CaC2-type barium dicarbide by DFT-HSE06 -> theoretical Eg (direct) 3.47 eV
IrSeSn (P2₁/c, monoclinic) by DFT-HSE06 -> theoretical Eg (direct) 1.36 eV
Cu₂MoO₄ (P-1, triclinic) by DFT-HSE06 -> theoretical Eg (direct) 1.83 eV, theoretical band-gap energy (incl. SOC) 1.77 eV
ordered CuIn₀.₅Al₀.₅SeS (P1, triclinic) by DFT-HSE06 -> theoretical Eg (direct) 1.77 eV, theoretical band-gap energy (incl. SOC) 1.75 eV
ordered Al₂CSe₀.₅S₀.₅ (I-4, tetragonal) by DFT-HSE06 -> theoretical Eg (direct) 2.28 eV, theoretical band-gap energy (incl. SOC) 2.24 eV
BiNaO₂ (C2/c, monoclinic) by DFT-HSE06 -> theoretical Eg (direct) 2.00 eV, theoretical band-gap energy (incl. SOC) 2.04 eV
CaB2C6 (Cmcm) by DFT-HSE06 -> theoretical Eg (direct) 1.06 eV
ZrI4 (P2/c) by DFT-HSE06 -> theoretical Eg (direct) 2.58 eV, theoretical band-gap energy (incl. SOC) 2.28 eV
barium disilicate (BaSi₂O₅) (Cmce, orthorhombic) by DFT-HSE06 -> theoretical Eg (direct) 5.96 eV, ρ_calc 5.08 g/cm^3, energy above the convex hull of competing phases 186 meV per atom; vs measured: BaSi2O5 (phase not stated): density = 3.7 g/cm³ (orthorhombic)
strontium trisulfide (SrS₃) (Aea2, orthorhombic) by DFT-HSE06 -> theoretical Eg (direct) 2.07 eV, theoretical band-gap energy (incl. SOC) 2.07 eV
CdBe4Te5 (I-4m2) by DFT-HSE06 -> theoretical Eg (direct) 2.48 eV
GeHfTe₄ (Cmc2₁, orthorhombic) by DFT-HSE06 -> theoretical Eg (direct) 0.92 eV, theoretical band-gap energy (incl. SOC) 0.69 eV; vs measured: optical gap = 0.6 eV (assuming an indirect gap, at room temperature, from a Tauc plot of absorption)
InSb₃Se₆ (P2₁/m, monoclinic) by HSE06+D3 -> theoretical Eg (direct) 0.63 eV, theoretical band-gap energy (incl. SOC) 0.59 eV, ρ_calc 6.20 g/cm^3, energy above the convex hull of competing phases 14 meV per atom
ZnZrNb2O8 (C2/c) by DFT-HSE06 -> theoretical Eg (direct) 4.96 eV, theoretical band-gap energy (incl. SOC) 4.85 eV
Nb₃O₂₄Sc₁₁ (P1, triclinic) by DFT-HSE06 -> theoretical Eg (direct) 4.84 eV
AgDySe₂ (I4₁md, tetragonal) by DFT-HSE06 (remark: 4f levels left out) -> theoretical Eg (direct) 2.47 eV, theoretical band-gap energy (incl. SOC) 1.42 eV
arsenopyrite-type FeSSb by r2SCANh -> theoretical Eg (direct) 1.63 eV, theoretical band-gap energy (incl. SOC) 1.40 eV, ρ_calc 7.13 g/cm^3, energy above the convex hull of competing phases 308 meV per atom; vs measured: density = 6.978 g/cm³ (gudmundite, 298 K, X-ray diffraction)
trititanium pentaoxide (Ti₃O₅) (C2/m, monoclinic) by r2SCAN+U -> theoretical Eg (direct) 0.55 eV; vs measured: band gap = 0.3 eV (single crystal, 295 K, onset of optical conductivity from polarized reflectivity)
LaBi3S6 (P21/m) by DFT-HSE06 -> theoretical Eg (direct) 2.03 eV, theoretical band-gap energy (incl. SOC) 1.35 eV
O₆ScY₃ (Ia-3, cubic) by DFT-r2SCAN -> theoretical Eg (direct) 4.34 eV
O₃SiSn (R-3, rhombohedral) by DFT-HSE06 -> theoretical Eg (direct) 3.90 eV
CuNd₃S₇Sn (P6₃, hexagonal) by DFT-HSE06 (remark: 4f levels left out) -> theoretical Eg (direct) 2.82 eV
Sc2S3 (Fddd) by DFT-HSE06 -> theoretical Eg (direct) 2.04 eV, ρ_calc 2.90 g/cm^3, energy above the convex hull of competing phases -142 meV per atom; vs measured: band gap = 2.8 eV, density = 2.91 g/cm³
GeNa₂O₆U (P4₂/m, tetragonal) by DFT-HSE06 -> theoretical Eg (direct) 4.58 eV, theoretical band-gap energy (incl. SOC) 4.28 eV, ρ_calc 5.33 g/cm^3, energy above the convex hull of competing phases -19 meV per atom